DFT results

[VASP (PBEsol with hybrid band edges)] 4H-SiC crystal grown in hydrogen (10^−1 bar, 2000 °C, anion share 0.5) with Al incorporated at 10^20.4 cm⁻³ and then heat-treated at 1200 °C (remark: hydrogen from H2 or its compound with the anion, whichever gives it the lower chemical potential): log₁₀ of the valence-band hole concentration in cm⁻³ = 17.53, acceptor level E_A = 0.354 eV, supersaturation (μ − μ_sat) = 0.274 eV
[our DFT code (r²SCAN)] 10^19.25 cm⁻³ Ga-doped Ge–10 at.% Si grown at a temperature of 800 °C: log₁₀ of the valence-band hole concentration in cm⁻³ = 19.25, acceptor level E_A = 0.0116 eV
[r2SCAN meta-GGA] InAlO3 (R3c): density ρ = 6.20 g/cc, formation energy with respect to competing phases = 60 meV/atom, atomization energy per atom = 5.42 eV atom⁻¹
[the study of a defect (r²SCAN+rVV10, against HSE06's band edges)] K2PtCl6-type I6Rb2Zr, H interstitial defect: ΔE_form(H_i, q = +1) at the VBM = 0.49 eV, defect formation energy at mid-gap under the most favorable growth conditions = 1.76 eV
[r2SCAN meta-GGA] hexagonal Ba2Cu3O6Ta (P63/mcm): magnetic moment per atom = 0.0 μB per atom
[HSE06 defect energies in mass action] Ta-doped WS2 (10^19 cm⁻³) grown at 900 °C with an anion share of 0.6 (remark: an upper limit): log₁₀(compensating charge density/cm⁻³) = 12
[r²SCAN+U] trigonal BaFeO3 (P-3m1): calculated bandgap energy = 1.2 eV
[VASP (PBEsol)] Mg-doped GaP (10^18.3 cm⁻³) grown at 700 °C with an anion share of 0.94: log₁₀ of the valence-band hole concentration in cm⁻³ = 18.20, acceptor level E_A = 0.0392 eV, supersaturation (μ − μ_sat) = 0.230 eV
[HSE (33% exact exchange) with PBEsol spin-orbit shift] GaSb, doped with 10^19.35 cm⁻³ Zn, grown at 425 °C with anion share 0.75 and 10^−1 bar of hydrogen, annealed at 425 °C: acceptor level E_A = 0.0106 eV
[r2SCAN meta-GGA] rhombohedral H5La5NaS4 (R3m): E_form = -1.5 eV atom⁻¹
[r2SCAN meta-GGA] orthorhombic Ag3Sb (Pmmn): E_form = 0.0 eV atom⁻¹ [experimental value: formation enthalpy = 0.841 kJ/mol (extrapolated from 350–500 K, at 298 K, by a solid-state galvanic cell)]
[DFT (PBE)] ThNi (Pnma): volume per atom = 22 A^3/atom